DFT results

We ran PET-OMat-S (machine-learned potential) on rhombohedral dirhodium trisulfide in R-3c, rhombohedral (at 1.5 GPa) and found that its cell volume per atom is 16.3 Å3/atom. When Rh2S3 (Pbcn) at ambient pressure is measured, the volume is 15.54 Å³/atom (diffraction).